DFT results

compound & symmetry & case & lab value & method & remark & static εr \\
\hline
CsHI2 & I4/mcm & - & - & GGA-PBEsol & - & 7.5 \\
CsMg2Cd2As3 & P-4m2 & - & - & GGA-PBEsol & doubtful & 17.9 \\
CsGeF3 & R3c & - & - & GGA-PBEsol & - & 7.2 \\
vacancy-ordered double perovskite cesium titanium(IV) iodide & - & - & - & r²SCAN & doubtful & 8.8 \\
LiGeBiSe3 & P3m1 & - & - & GGA-PBEsol & doubtful & 90.6 \\
K2SrSb2O7 & I4/mmm & - & - & GGA-PBEsol & doubtful & 14.0 \\
Cs2Ag2HfSe4 & C222 & - & - & GGA-PBEsol & - & 8.8 \\
dibarium trisilicate & P2_1 & (001)-plane biaxial strain: -0.75% & unstrained Ba2Si3O8 (P21/c): static permittivity = 8.2 (polycrystal, 98.6% dense, Hakki-Coleman resonator) & GGA-PBEsol & - & 8.9 \\
CaO6I2 & C2/c & - & - & GGA-PBEsol & - & 19.7 \\
langasite-type Ca3Al3Si2NbO14 & - & - & static permittivity = 17.7 (single crystal, along c, resonance method) & GGA-PBEsol & - & 18.3 \\
Y3NbO7 & Pnma & - & - & r²SCAN & - & 24.8 \\
Li4UO5 & I4/m & - & - & N12 & - & 16.7 \\
Sc2GeO5 & C2/c & ε_[010] = -1%, uniaxial & - & r²SCAN & - & 11.3 \\
KSnBi & P6_3mc & - & - & GGA-PBEsol & doubtful & 19.4 \\
CuAu-ordered Ga2PAs & P-4m2 & (001)-plane biaxial strain: +1% & - & GGA-PBEsol & doubtful: the k-mesh, or the interpolation on it, may be too coarse & 14.6 \\
CuBiO2 & P2_1/m & -2.25% biaxial strain in (001), no Poisson relaxation & - & GGA-PBEsol & doubtful & 23.5 \\